According to SCAN+rVV10, orthorhombic copper germanate [Pmma] (remark: not the ground state) has a computed widest gap near the Fermi level of 1.291 eV and a computed gap between filled and empty levels of 1.291 eV. When it is measured, the optical gap is 3.5 eV (roughly, at an unstated temperature, from the absorption edge). At the r2SCAN level, the point defect In$_{Tl}$ in LuTlS$_2$ [R$\bar{3}$m] (site fraction 1/7) shows a computed widest gap near the Fermi level of 1.367 eV and a computed gap between filled and empty levels of 1.367 eV.